Simulation summary

Within PET-OMat-S (machine-learned potential), PdIn4 in C2/m is found to have a G_VRH of 5.24 GPa, a Young's modulus E in the Hill approximation of 14.98 GPa, a polycrystalline Poisson's ratio ν (Hill average) of 0.429, a longitudinal sound velocity v_l (polycrystalline) of 2.333 km s⁻¹, a speed of sound (shear waves, polycrystal) of 0.820 km s⁻¹ and a θ_D from elastic constants of 96.06 K.
In4AlGaAs4Sb2 in P3m1 was studied in HSEsol, where its computed E_gap equals 0.43 eV.
CdZn3S2Te2 in Cmm2 (+1.5% uniaxial strain along [001], other dimensions held) was studied in r²SCAN, where its harmonic average of the effective mass of holes over crystal directions equals 0.285 mₑ, its E_strain equals 1.086 meV atom⁻¹ and its σ (uniaxial, tension positive) equals 1.081 GPa.
CoNiTi2O6 in R3 (+0.5% uniaxial strain along [0001]) was studied in rigid-ion Morse (force field), where its E_strain equals 0.199 meV atom⁻¹ and its σ (uniaxial, tension positive) equals 1.200 GPa.
ThSbTe in P4/nmm (+2% biaxial strain in the (100) plane) was studied in PBEsol, where its average volume per atom equals 29.4 Å3/atom.
hcp Cd in P6₃/mmc, no. 194 (-1.5% (0001) biaxial strain) was studied in PBEsol (remark: doubtful: the k-mesh, or the interpolation on it, may be too coarse), where its density of states within about 0.2 eV of the Fermi energy equals 0.202 states/eV per atom, its average Fermi velocity equals 15.00 10⁵ m/s, its E_strain equals 6.789 meV atom⁻¹ and its average in-plane normal stress (+ tensile, − compressive) equals -3.427 GPa.
Within PBE, the hafnium zirconium niobium oxide HfZr₂NbO₈ in P4̄m2, no. 115 (+3% (110) biaxial strain) (remark: doubtful) is found to have a density of states within about 0.4 eV of the Fermi energy of 0.251 states/eV per atom.
Within rev-vdW-DF2, NiMn intermetallic in Amm2, no. 38 (under 10 GPa pressure) is found to have a density of states within about 0.4 eV of the Fermi energy of 1.308 states/eV per atom and a largest local magnetic moment (spin contribution) of 1.740 μ_B.
Within PBE0@PBE, Cd₂Zn₂S₃Se in P3m1, no. 156 (-1.5% (0001) biaxial strain) is found to have a computed minimum vertical band gap of 2.904 eV.
Mn₆IrNi intermetallic in P4/mmm, no. 123 was studied in PBE (remark: doubtful: it includes the strain energy of another functional's geometry), where its heat of formation equals 0.01 eV atom⁻¹.
Within HSE06, LaYAlScO₆ in R3, no. 146 is found to have a computed E_gap of 5.59 eV.
hexagonal diamond Si was studied in PBE, where its G_VRH equals 61.78 GPa, its Young's modulus E in the Hill approximation equals 150.5 GPa, its C11 equals 181.8 GPa, its C12 equals 48.94 GPa and its C13 equals 33.34 GPa. Measurements on Si (Fd-3m) find a shear modulus of 66.2 GPa and a Young's modulus of 179 GPa (single crystal, 298 K, whisker).
Within MACE-MPA-0 (machine-learned potential), Fe₂CoPt intermetallic in Cmmm, no. 65 (remark: without LO-TO splitting) is found to have a top zone-centre optical mode of 256 cm^-1.
TiZrO4 in Pc was studied in r²SCAN (remark: doubtful), where its conduction-band effective mass equals 1.91 mₑ.
Within GW (G0W0@PBE), Mo2Se3Te in P3m1 (+1% uniaxial strain along [11-20]) (remark: doubtful) is found to have a computed minimum vertical band gap of 1.494 eV. Measurements on Mo2Se3Te (alloy, P63/mmc) find an optical gap of 1.42 eV (1 layer, photoluminescence peak).
LiBiMoO6 in Imma was studied in r²SCAN+rVV10, where its average volume per atom equals 15.7 Å3/atom.